[r2SCAN] zinc sulfide (No. 186), -0.5% uniaxial strain along [1-100]: energy relative to the unstrained structure = 0.155 meV/atom, uniaxial tensile stress (negative in compression) = -0.512 GPa
[PBEsol] MgPSbSi (No. 24): bulk modulus = 56 GPa
[vdW-DF-cx] Ag2Cu6IrPt (No. 6): density of states N(E) averaged over approximately E_F ± 0.4 eV = 0.436 states/eV per atom
[r2SCAN] F4La4S3Se (No. 42): total (electronic + ionic) dielectric constant = 18.3
[HSE06] AcRbTe2 (No. 194) (remark: without LO-TO splitting): highest phonon wavenumber at q = 0 (without LO–TO splitting) = 136 cm⁻¹
[PBEsol] GaRhRuSc (No. 216) (remark: without LO-TO splitting): highest phonon wavenumber at q = 0 (without LO–TO splitting) = 247 cm⁻¹
[r2SCAN] P2Sb2TaTi3 (No. 156): min. optical phonon freq. at Γ (imag. as negative) = 92.06 cm⁻¹
[rVV10] Ge2Sb2SnTe6 (No. 160), at 6 GPa (remark: without LO-TO splitting): highest phonon wavenumber at q = 0 (without LO–TO splitting) = 186 cm⁻¹
[PBEsol] Pd2InAl (P4/mmm): elastic modulus C33 = 188.1 GPa, elastic modulus C44 = 59.92 GPa, ħω_p (directional average) = 7.281 eV, in-plane Drude plasma frequency = 7.572 eV, bare c-axis plasma frequency ω_p,c = 6.663 eV, direction-averaged resistivity scaling figure of merit (ρ_0λ) = 9.451 10⁻¹⁶ Ω m²
[PBEsol] SrLuAgSe3 (Cmcm): theoretical bandgap = 1.26 eV
[PBEsol] Hf2S2SeTe (No. 156): theoretical bandgap = 0.00 eV
[rev-vdW-DF2] indium monotelluride (No. 160), -4.5% biaxial strain in the (0001) plane, other dimensions held: theoretical E_g^dir = 0.779 eV; vs expt.: unstrained InTe (tetragonal TlSe-type, I4/mcm): band gap 0.4 eV (77 K, scanning tunnelling spectroscopy)
[r2SCAN] cubic iron(II,III) oxide, +1.5% uniaxial strain along [001]: density of states N(E) averaged over approximately E_F ± 0.4 eV = 0.479 states/eV per atom, spin polarization near E_F = -99.90 %, highest spin magnetic moment among all atomic sites = 3.961 μ_B, energy relative to the unstrained structure = 1.050 meV/atom, uniaxial tensile stress (negative in compression) = 2.136 GPa; vs expt.: unstrained Fe3O4 (Fd-3m): ordered moment 4 μB (powder, for Fe, 298 K, A (tetrahedral) site, room temperature uncertain)
[r2SCAN] K2Rb2SeTe (R3m): maximum zone-centre vibrational frequency of the computational cell = 111.2 cm⁻¹, formation energy referenced to the R-3m phases of Rb4SeTe and K4SeTe = 8.949 meV/atom
[HSE06] fluorite-type LaH2 (Fm-3m), +3% biaxial strain in the (110) plane: volume = 15.7 Å³ per atom; vs expt.: unstrained LaH2 (Fm-3m): volume 15.17 Å³/atom (diffraction)
[PBEsol] FrO4Rb2Ta (No. 121), +1% biaxial strain in the (001) plane (remark: without LO-TO splitting): highest phonon wavenumber at q = 0 (without LO–TO splitting) = 816 cm⁻¹